Calculated properties

PBEsol gives monoclinic Zr$_4$V$_3$CrGe$_4$ (space group #12) (pressurized to 15 GPa) (remark: without LO-TO splitting) a highest Γ-point phonon frequency of 356 cm⁻¹. PBEsol predicts that ZnCdSn2P2As2 (space group C2) (+3% uniaxial strain along [001]) (remark: without LO-TO splitting) has a highest Γ-point phonon frequency of 318 cm⁻¹. PBEsol gives tetragonal TaAg$_2$Cu$_3$ (space group #99) (remark: without LO-TO splitting) a highest Γ-point phonon frequency of 228 cm⁻¹. r2SCAN gives cubic ScZrRuFe (space group #216) (-0.75% (001) biaxial strain) (remark: without LO-TO splitting) a highest Γ-point phonon frequency of 271 cm⁻¹. r2SCAN gives trigonal BaSi$_2$ (pressurized to 2 GPa) (remark: without LO-TO splitting) a highest Γ-point phonon frequency of 426 cm⁻¹. In experiments on BaSi2 (orthorhombic, Pnma), the highest zone-centre phonon is 486 cm⁻¹ (film, Raman microscopy). r2SCAN gives monoclinic Ag$_2$HgGeSe$_3$Te (space group #8) (pressurized to 3 GPa) (remark: without LO-TO splitting) a highest Γ-point phonon frequency of 289 cm⁻¹. PBEsol predicts that BaAu2Sn2 (space group I4/mmm) (+1.5% shear strain between [110] and [001]) (remark: without LO-TO splitting) has a highest Γ-point phonon frequency of 143 cm⁻¹. PBEsol predicts that orthorhombic ordered Sn$_{0.375}$Ge$_{0.375}$Si$_{0.25}$ (space group #25) (remark: without LO-TO splitting) has a highest Γ-point phonon frequency of 347 cm⁻¹. PBEsol gives orthorhombic InVO$_4$ (space group #63) (-0.75% (100) biaxial strain) (remark: without LO-TO splitting) a highest Γ-point phonon frequency of 930 cm⁻¹. Experiment gives unstrained InVO4 (Cmcm) a highest zone-centre phonon of 918 cm⁻¹ (Raman). GFN1-xTB (tight binding) predicts that tetragonal InGa$_2$Al$_2$As$_5$ (space group #119) (remark: without LO-TO splitting) has a highest Γ-point phonon frequency of 340 cm⁻¹. r2SCAN predicts that Cd3S2Se (space group Immm) (at 1 GPa) (remark: without LO-TO splitting) has a highest Γ-point phonon frequency of 247 cm⁻¹. HSE06 gives CaRu2Sb2 (space group I4/mmm) (on the lattice of LaRu2Sb2) (remark: without LO-TO splitting) a highest Γ-point phonon frequency of 258 cm⁻¹. PBEsol predicts that rhombohedral ordered In$_{0.25}$Al$_{0.75}$N (space group #160) (remark: without LO-TO splitting) has a highest Γ-point phonon frequency of 819 cm⁻¹. r2SCAN predicts that trigonal Al$_6$N$_2$P$_3$As (space group #156) (remark: without LO-TO splitting) has a highest Γ-point phonon frequency of 733 cm⁻¹. r2SCAN gives rhombohedral MgCd$_2$Zn$_2$O$_5$ (space group #160) (+2% (10$\bar{1}$0) biaxial strain) (remark: without LO-TO splitting) a highest Γ-point phonon frequency of 611 cm⁻¹. PET-MAD-S 1.6 (machine-learned potential) predicts that rhombohedral ZnCd$_4$S$_2$Te$_3$ (space group #160) (remark: without LO-TO splitting) has a highest Γ-point phonon frequency of 300 cm⁻¹. r2SCAN predicts that rhombohedral Rb$_3$YCl$_6$ (space group #148) (keeping the Rb$_3$LaCl$_6$ lattice) (remark: without LO-TO splitting) has a highest Γ-point phonon frequency of 252 cm⁻¹. PBEsol predicts that rhombohedral Ga$_5$PAsSb$_3$ (space group #160) ((10$\bar{1}$0) plane strained biaxially by +1.6%, remaining dimensions unchanged) (remark: without LO-TO splitting) has a highest Γ-point phonon frequency of 324 cm⁻¹. r2SCAN gives tetragonal BeInAlSe$_4$ (space group #82) (remark: without LO-TO splitting) a highest Γ-point phonon frequency of 487 cm⁻¹. PBEsol predicts that TaWV4 (space group Cmmm) (remark: without LO-TO splitting) has a highest Γ-point phonon frequency of 249 cm⁻¹. PBEsol gives BaTiO3 (space group Amm2) (+1.12% shear strain between [100] and [001]) (remark: without LO-TO splitting) a highest Γ-point phonon frequency of 523 cm⁻¹. When unstrained BaTiO3 (Amm2) is measured, the highest zone-centre phonon is 532 cm⁻¹ (Raman scattering). MACE-MPA-0+D3(BJ) (machine-learned potential) predicts that monoclinic Y$_2$ZnSnN$_4$ (space group #6) (remark: without LO-TO splitting) has a highest Γ-point phonon frequency of 545 cm⁻¹. PET-OMAD-S (machine-learned potential) gives trigonal ordered In$_{0.5}$Ga$_{0.5}$N (space group #156) (uniaxial strain ∥ [0001]: -2%) (remark: without LO-TO splitting) a highest Γ-point phonon frequency of 651 cm⁻¹. GFN1-xTB (tight binding) predicts that zinc-blende BeSe (+1.2% (111) biaxial strain) (remark: without LO-TO splitting) has a highest Γ-point phonon frequency of 547 cm⁻¹. Experimentally, BeSe (F-43m) has a highest zone-centre phonon of 501 cm⁻¹ (film, Raman scattering). HSE06 predicts that Cu3S2 (space group R32) (remark: without LO-TO splitting) has a highest Γ-point phonon frequency of 297 cm⁻¹. PET-OMat-S (machine-learned potential) gives TiSi2-type TiGe$_2$ (-1% (100) biaxial strain) (remark: without LO-TO splitting) a highest Γ-point phonon frequency of 307 cm⁻¹. SevenNet-0 (machine-learned potential) gives β-MoGe$_2$ (space group #139) (remark: without LO-TO splitting) a highest Γ-point phonon frequency of 212 cm⁻¹. SG4 gives Ta3NbCo4Ge4 (space group P-43m) (+1% uniaxial strain along [110]) (remark: without LO-TO splitting) a highest Γ-point phonon frequency of 318 cm⁻¹. LDA predicts that cubic Hf$_4$P (space group #221) (remark: without LO-TO splitting) has a highest Γ-point phonon frequency of 519 cm⁻¹. PBEsol predicts that TaAs2 (space group P6422) (remark: without LO-TO splitting) has a highest Γ-point phonon frequency of 214 cm⁻¹. Experiment gives TaAs2 (C2/m) a highest zone-centre phonon of 286 cm⁻¹ (by Raman scattering, on a single crystal). PBEsol+D3(BJ) predicts that NaCl2 (space group I4/mmm) (remark: without LO-TO splitting) has a highest Γ-point phonon frequency of 394 cm⁻¹. PBEsol gives tetragonal Cs$_2$KRbSe$_2$ (space group #115) (remark: without LO-TO splitting) a highest Γ-point phonon frequency of 107 cm⁻¹.